Calculated properties

We ran HSE06 on K2BaS2 (P-3m1) and found that its calculated band gap is 3.5 eV.
We ran r2SCAN on Co2Ge2Si (P-3m1) and found that its mean atomic volume is 13 Å³ per atom.
When Pb2FeVO6 (Amm2) is calculated with r²SCAN+U, the density is 8.08 g cm⁻³.
We ran r²SCAN+rVV10 on Al3SbSe4 (C2/m) and found that its magnetic moment per atom is 0.0 μB/atom.
We ran r²SCAN+rVV10 on K4PdTeSe4 (Pmmm) and found that its mean atomic volume is 29 Å³ per atom.
We ran r²SCAN0 on Cs2CaMgF6 (Fm-3m) and found that its calculated direct band gap is 10.91 eV, its density is 4.58 g cm⁻³ and its energy relative to competing phases is 11 meV/atom.
When Mn3Ni8Sb5 (Pm-3m) is calculated with r2SCAN, the largest atomic magnetic moment is 3.92 μ_B, the magnetisation μ0M is 0.67 T, the absolute spin polarisation at the Fermi level is 3 % and the lowest energy among non-FM spin configurations, referenced to FM is 51 meV per magnetic atom.
We ran the RPA on formation and cohesion (on PBEsol's orbitals) on Ba3Zr2O7 (I4/mmm) and found that its RPA atomization energy per atom is 6.28 eV/atom.
We ran r²SCAN+rVV10 on CsSnBrCl2 (P4/mbm) and found that its formation enthalpy is -1.6 eV/atom.
We ran r²SCAN+rVV10 on NaPt2Be (P63/mmc) and found that its density is 11.34 g cm⁻³, its energy relative to competing phases is 380 meV/atom, its atomisation energy per atom is 4.45 eV/atom and its electronic density of states at the Fermi level N(EF) is 0.34 per eV per atom.
We ran HSE06 on MgSnN2 (I-42d) and found that its calculated band gap is 2.2 eV. As measured, MgSnN2 (alloy, Fm-3m) has a band gap of 2.3 eV.
We ran r²SCAN+U on FeF3 (P6322) and found that its max. AM spin splitting is 0.29 eV, its mean altermagnetic band splitting is 0.034 eV and its energy of the lowest non-altermagnetic order relative to the lowest altermagnetic order is 37.2 meV per magnetic atom.
We ran r²SCAN+U on ZnMn2(BO3)2 (P21212) and found that its magnetic moment per atom is 0.0 μB/atom.
We ran r²SCAN+U on Li2Mn2(SO4)3 (I-4) (element: Li) and found that its average binding energy of the Li atoms is 4.38 eV/atom, its mean deinsertion voltage from the starting composition to the Li-free host is 4.38 V, its relative volume increase over the lattice with all lithium extracted is 9.4 % and its V_avg for complete Li removal is 4.38 V.
We ran r2SCAN on Sr2LuSbO6 (R-3) and found that its formation enthalpy is -2.9 eV/atom.
We ran r2SCAN on NaBaAlF6 (F-43m) and found that its mean atomic volume is 14 Å³ per atom. In the lab, NaBaAlF6 (Pna21) shows a volume of 13.93 Å³/atom (diffraction).
When EuTa3Se6 (P6322) is calculated with r2SCAN, the density is 8.02 g cm⁻³, the energy relative to competing phases is -43 meV/atom, the atomisation energy per atom is 5.35 eV/atom and the electronic density of states at the Fermi level N(EF) is 0.53 per eV per atom.
We ran HSE06 on LiLuTe2 (P-3m1) and found that its calculated direct band gap is 1.81 eV.
When Ra3CeNiO6 (R-3c) is calculated with r2SCAN, the density is 8.48 g cm⁻³, the energy relative to competing phases is 32 meV/atom and the atomisation energy per atom is 5.41 eV/atom.
When BaBe4O5 (C2/m) is calculated with r2SCAN, the bulk modulus B0 is 141 GPa.
When Rb3HgBr5 (I4/mcm) is calculated with r²SCAN+rVV10, the mean atomic volume is 35 Å³ per atom.
We ran PBEsol+DMFT at 600 K on BaRuO3 (P63/mmc) (double counting: following, kelvin: 600) and found that its spectral weight on magnetic ions normalised to the total at the poorer edge of the DMFT energy gap, assigned 0 if there is no gap or a broad band sets it is 0.0 %.
When IrB (Pm-3m) is calculated with PBE, the formation enthalpy is 0.2 eV/atom.
We ran r2SCAN on NaAlH4 (I41/a) and found that its decomposition energy per H2 released is 0.32 eV per molecule and its weight fraction released as H2 in the first step is 2.24 %.